Pbcn-phase HfO<sub>2</sub> with Ti substituting 6.25% of the cations, polar-phase (111) in-plane lattice, ε<sub>∥</sub> = +2%, this phase in its lowest-energy epitaxial orientation, single quasirandom Hf<sub>30</sub>Ti<sub>2</sub>O<sub>64</sub> supercell
functional: HSE06 on r2SCAN+rVV10 geometries
remark: not checked against measurements
calculated E<sub>g</sub> (counting any defect levels): 5.20 eV

layered hexagonal (held flat) AlN with B on 25% of the cation sites, with the dopants filling adjacent basal planes in turn, stress-free, Al36B12N48 cell
functional: PBEsol
remark: the same calculation in HSE06 missed its lab check
calculated E<sub>g</sub> (counting any defect levels): 2.93 eV

rhombohedral bismuth scandate in R3c
functional: r2SCAN+rVV10
remark: this method missed its lab check
calculated E<sub>g</sub>: 3.51 eV

Ruddlesden-Popper strontium orthotitanate
functional: G0W0@PBEsol on r2SCAN+rVV10 geometries
remark: not checked against measurements
calculated E<sub>g</sub>: 4.24 eV
measured: band gap = 3.52 eV (powder, 295 K, diffuse reflectance)

bilayer HfSe<sub>2</sub> stacked AbC AcB with one layer rotated in plane by 180°, compressive normal stress of 1 GPa across the layers, letters run bottom to top, capital letters denote anions
functional: HSE06 on r2SCAN+rVV10 geometries
remark: not checked against measurements
calculated E<sub>g</sub>: 1.22 eV

tetragonal (P42/nmc) Hf0.5Zr0.5O2 with La on 6.25% of the cation sites and compensating vacancies on 1.56% of the O sites, stress-free, one quasi-random Hf15Zr15La2O63 cell
functional: HSE06 on r2SCAN+rVV10 geometries
remark: not checked against measurements; the tetragonal cell is distorted, and is tetragonal only on average
calculated E<sub>g</sub> (counting any defect levels): 5.64 eV

monoclinic zirconium tetrachloride in P2/c
functional: optB88-vdW//rev-vdW-DF2
remark: has imaginary modes; on a k-mesh that can miss the band edges
calculated E<sub>g</sub>: 3.53 eV

perovskite-type SrSnO<sub>3</sub>, film orientation: (111), biaxial strain: +2%, SG: P21/c
functional: LDA
remark: not checked against measurements
calculated E<sub>g</sub>: 2.02 eV

bilayer HfS<sub>2</sub> stacked AbC AcB with one layer rotated in plane by 180°, biaxial strain of -4%, stacking sequence read from the bottom up, capital letters denote anions
functional: HSE06 on r2SCAN+rVV10 geometries
remark: not checked against measurements
calculated E<sub>g</sub>: 1.41 eV

monoclinic (P21/c) Hf0.5Zr0.5O2 with Al on 6.25% of the cation sites and compensating vacancies on 1.56% of the O sites, clamped to the polar phase's (001) plane at +3% biaxial strain, in its own lowest orientation, one quasi-random Hf15Zr15Al2O63 cell
functional: HSE06 on r2SCAN+rVV10 geometries
remark: not checked against measurements
calculated E<sub>g</sub> (counting any defect levels): 5.41 eV

rutile TiO2, (100) film at -1% biaxial strain, space group Pnnm
functional: HSE06 on r2SCAN+rVV10 geometries
remark: not checked against measurements
calculated E<sub>g</sub>: 3.45 eV

P21/c monoclinic phase of ZrO<sub>2</sub> with Ca dopants at 3.12% of cation sites and charge-neutralizing O vacancies at 1.56% of sites, polar-phase (001) in-plane lattice, ε<sub>∥</sub> = +3%, this phase in its lowest-energy epitaxial orientation, single quasirandom Zr<sub>31</sub>CaO<sub>63</sub> supercell
functional: LDA
remark: not checked against measurements
calculated E<sub>g</sub> (counting any defect levels): 3.64 eV

yttrium-doped Hf<sub>0.5</sub>Zr<sub>0.5</sub>O<sub>2</sub> in the polar Pca2_1 phase, Y on 6.25% of cation sites with compensating V_O on 1.56% of O sites, (111) thin film under +3% biaxial strain, one quasirandom Hf<sub>15</sub>Zr<sub>15</sub>Y<sub>2</sub>O<sub>63</sub> supercell
functional: HSE06 on r2SCAN+rVV10 geometries
remark: not checked against measurements
calculated E<sub>g</sub> (counting any defect levels): 4.99 eV

AlN (wurtzite), Mg content 16.7% and Zr content 16.7% of cation sites, (0001) thin film under +1% biaxial strain, one quasirandom Al<sub>32</sub>Mg<sub>8</sub>Zr<sub>8</sub>N<sub>48</sub> supercell
functional: HSE06 on r2SCAN+rVV10 geometries
remark: this method missed its lab check
calculated E<sub>g</sub> (counting any defect levels): 3.06 eV

polar orthorhombic (Pca21) HfO2, (111) film at -1% biaxial strain, lowest unconstrained path found for polarization reversal in 32 formula units
functional: HSE06 on r2SCAN+rVV10 geometries
calculated E<sub>g</sub> (at the transition state): 6.23 eV

Ba-doped, O-deficient tetragonal ZrO<sub>2</sub> (P42/nmc) with Ba on 3.12% of cation sites and compensating vacancies on 1.56% of O sites, zero stress, one Zr<sub>31</sub>BaO<sub>63</sub> special quasirandom structure (SQS)
functional: HSE06
remark: not checked against measurements; the tetragonal cell is distorted, and is tetragonal only on average
calculated E<sub>g</sub> (counting any defect levels): 5.55 eV